DFT results

| Crystal | Space group | System | measured | Functional | Remark | Result |
|---|---|---|---|---|---|---|
| CaRhP | P63/mmc | - | - | r2SCAN meta-GGA | - | c-axis resistivity scaling figure of merit (ρ0λ) 34.52 10⁻¹⁶ Ω m² |
| HfZrAg | I4mm | - | - | r2SCAN+SOC | - | density of states within about 0.2 eV of the Fermi energy 0.432 states/eV per atom; average vF 4.511 10⁵ m/s |
| Ru4SnN2O | P-6m2 | - | - | DFT (PBEsol) | without LO-TO splitting | highest-frequency Γ mode without LO–TO splitting 502 cm-1 |
| Li3UO4 | I4/mmm | - | - | r2SCAN meta-GGA | without LO-TO splitting | highest-frequency Γ mode without LO–TO splitting 602 cm-1 |
| InAlPSb | Pmm2 | - | - | HSE06 hybrid DFT | - | calculated band gap 0.93 eV |
| AuAs | P-3m1 | same cell size and shape as PtAs | - | r2SCAN meta-GGA | - | average nearest-neighbour interatomic distance 2.392 Å; average distance from the Au site to its 3 nearest neighbors 2.453 Å |
| ScInTe3 | P21/m | - | - | r2SCAN meta-GGA | doubtful | mean high-frequency relative permittivity 8.614; directionally averaged long-wavelength refractive index 2.935 |
| Bi2Te2Se | Immm | - | Bi2Te2Se (R-3m): band gap 0.29 eV (maximum of Bi2Te3-Bi2Se3 alloy series, near this composition) | r2SCAN meta-GGA | - | calculated Eg^dir 0.391 eV |
| gray As | R-3m | -2% uniaxial strain along [11-20] | unstrained As (R-3m): volume 21.53 Å³/atom (diffraction) | rVV10 | - | volume 24.0 Å^3/atom |
| SrLaCu2P2 | P-3m1 | - | - | rSCAN | - | density of states within about 0.2 eV of the Fermi energy 0.321 states/eV per atom |
| In2ZnSnN4 | Pm | - | - | WC | doubtful: it includes the strain energy of another functional's geometry | E_f 0.02 eV per atom |
| MgSi | Pnma | - | - | MS-PBEl | doubtful: it includes the strain energy of another functional's geometry | E_f -0.01 eV per atom |
| zincblende CdSe | F-43m | +1.5% uniaxial deformation along [110] | unstrained CdSe (P63mc): volume 28.05 Å³/atom (diffraction) | optB86b-vdW | - | volume 29.2 Å^3/atom |
| ZrCuSi2 | P4/nmm | - | - | r2SCAN+SOC | - | density of states within about 0.2 eV of the Fermi energy 0.390 states/eV per atom |
| NiP2O6 | C2/m | - | - | vdW-DF | doubtful: it includes the strain energy of another functional's geometry | E_f -1.59 eV per atom |
| Ba4SSe3 | Pmmm | - | - | PET-MAD-S 1.6 (machine-learned potential) | - | B0 41 GPa |